Simulation summary

* cesium gold fluoride (Cs$_{2}$AuF) (space group Pmmm, no. 47): DFT (r2SCAN) calculated E$_{g}$ (direct) 2.08 eV
* beta-SnCsI$_{3}$: hybrid DFT (HSE06) calculated E$_{g}$ (direct) 0.72 eV
* ThNCl (space group P4/nmm, no. 129): hybrid DFT (HSE06) calculated E$_{g}$ (direct) 3.87 eV, calculated band gap with SOC 3.49 eV [experiment: band gap 3.79 eV (UV-vis diffuse reflectance)]
* cadmium chloride (CdCl) (space group C2/m, no. 12): r²SCAN+rVV10 calculated E$_{g}$ (direct) 2.54 eV
* LaNaGe$_{2}$O$_{6}$ (space group Pmn2$_{1}$, no. 31): DFT (r2SCAN) calculated E$_{g}$ (direct) 2.06 eV
* magnesium vanadium oxide (Mg$_{2}$V$_{2}$O$_{7}$) (space group C2/m, no. 12): hybrid DFT (HSE06) calculated E$_{g}$ (direct) 4.19 eV
* PdTeO$_{3}$ (space group C2/m, no. 12): hybrid DFT (HSE06) calculated E$_{g}$ (direct) 1.76 eV
* barium sulfide (BaS$_{3}$) (space group P2$_{1}$2$_{1}$2, no. 18): hybrid DFT (HSE06) calculated E$_{g}$ (direct) 2.08 eV [experiment: BaS3 (P-421m): optical gap 2.6 eV (give or take 0.1, at room temperature, from a Tauc plot of transmittance, on a polycrystalline film)]
* α-As$_{2}$Te$_{3}$ (space group C2/m, no. 12): hybrid DFT (HSE06) calculated E$_{g}$ (direct) 0.88 eV [experiment: band gap 0.43 eV]
* indium sulfide (InS) (space group Pnnm, no. 58): hybrid DFT (HSE06) calculated E$_{g}$ (direct) 2.54 eV [experiment: smallest direct gap 2.45 eV (single crystal, 290 K, electroreflectance)]
* ZnGeClF$_{3}$ (space group Pmn2$_{1}$, no. 31): hybrid DFT (HSE06) calculated E$_{g}$ (direct) 5.87 eV
* orthorhombic perovskite CdKF$_{3}$: hybrid DFT (HSE06) calculated E$_{g}$ (direct) 5.42 eV
* SrMg2N2 (space group P-3m1): hybrid DFT (HSE06) calculated E$_{g}$ (direct) 2.96 eV
* sodium titanium oxide (Na$_{2}$TiO$_{3}$) (space group C2/c, no. 15): hybrid DFT (HSE06) calculated E$_{g}$ (direct) 5.38 eV
* ZnC$_{2}$N$_{3}$ (space group P$\bar{1}$, no. 2): hybrid DFT (HSE06) calculated E$_{g}$ (direct) 3.22 eV
* cesium silver antimonide (Cs$_{2}$AgSb) (space group Cmcm, no. 63): hybrid DFT (HSE06) calculated E$_{g}$ (direct) 1.75 eV
* InLiP$_{2}$Se$_{6}$ (space group P$\bar{3}$1c, no. 163): hybrid DFT (HSE06) calculated E$_{g}$ (direct) 2.20 eV
* NH$_{3}$F$_{8}$ (space group R3m, no. 160): hybrid DFT (HSE06) calculated E$_{g}$ (direct) 6.65 eV
* Cs$_{3}$SbO$_{4}$ (space group I$\bar{4}$3m, no. 217): hybrid DFT (HSE06) calculated E$_{g}$ (direct) 4.61 eV
* sodium silver vanadium selenide (Na$_{2}$AgVSe$_{4}$) (space group Pc, no. 7): hybrid DFT (HSE06) calculated E$_{g}$ (direct) 1.28 eV
* SrGa2Br5Cl (space group P212121): hybrid DFT (HSE06) calculated E$_{g}$ (direct) 4.54 eV
* zinc beryllium iodide (Zn$_{2}$BeI$_{6}$) (space group C222, no. 21): hybrid DFT (HSE06) calculated E$_{g}$ (direct) 3.73 eV
* Na2Ge2O5 (space group P21/c): DFT (r2SCAN) calculated E$_{g}$ (direct) 3.79 eV
* Si$_{3}$P$_{2}$ (space group C2/m, no. 12): DFT (r2SCAN) calculated E$_{g}$ (direct) 1.29 eV